Compound  Space group  Case  Functional  Remark  Result  expt.
Cu-Au-Zn compound CuAu2Zn  I-4m2  -  r2SCAN  -  resistivity at 300 K 7 μΩ cm  -
Ag-In-Al compound Ag2In5Al  I4/mmm  -  PBEsol  -  energy of formation 0.1 eV per atom  -
InGa2TeSSe  Cm  -  r2SCAN+D3(BJ)  -  mean distance from Te to its 3 nearest neighbours 2.680 Å; mean distance from S to its 3 nearest neighbours 2.453 Å  -
zirconium mercury telluride ZrHgTe2  R-3m  -  AM05  doubtful: it relaxed to a cell whose proportions differ from the given one's by over 8%  energy of formation -0.6 eV per atom  -
magnesium zinc oxide Mg2ZnO3  P-3m1  -  PBEsol  without LO-TO splitting  top optical phonon 615 cm⁻¹  -
BaSrCaFeO5  Imm2  at 2 GPa  PBEsol  -  lattice constant a 3.753 Å; lattice constant b 5.742 Å; lattice constant c 11.11 Å; density 5.562 g/cm³; mean distance to the nearest neighbour 2.101 Å; shortest distance from Ba to its first shell of neighbours 2.775 Å  -
zirconium gold fluoride ZrAuF6  P-1  -  r2SCAN+D3(BJ)  -  density of states within about 0.2 eV of the Fermi level 0.557 states/eV per atom  -
cesium lithium aluminum fluoride Cs2LiAlF6  P-3m1  -  r2SCAN  -  volume 17 Å³ per atom  -
lithium vanadium fluoride LiVF6  C2/m  -2.4% uniaxial strain along [001]  PBEsol  -  calculated band gap 3.1 eV  -
tantalum indium carbide Ta3InC  Cmcm  -  r2SCAN  -  volume 16 Å³ per atom  -
magnesium cadmium zinc selenide MgCdZnSe3  P63mc  -  r2SCAN-L  doubtful: it includes the strain energy of another functional's geometry  energy of formation -0.9 eV per atom  -
metacinnabar (mercury(II) sulfide)  -  +1.2% shear strain between [110] and [001]  HSE06  -  calculated band gap 0.3 eV  HgS (F-43m): optical gap = 0.54 eV (film, absorption edge from transmission and reflection)
IrRh2Te3S6  C2/m  -  HSE06  -  calculated band gap 0.0 eV  -
lutetium lead iodide Lu2PbI2  R-3m  -  r2SCAN+D3(BJ)  -  energy of formation -1.2 eV per atom  -
CsKRb2Mg4P4  I4mm  +2% biaxial strain in the (100) plane, other dimensions held  MACE-MPA-0+D3(BJ) (machine-learned potential)  -  energy relative to the unstrained cell 5.231 meV/atom; mean in-plane stress, positive in tension 1.530 GPa  -
Hf4Ge3C  Pm-3m  -  PBEsol  doubtful: the cell and its end members may not have kept one structure  energy of mixing from HfC and HfGe in the Fm-3m structure 318.2 meV/atom  -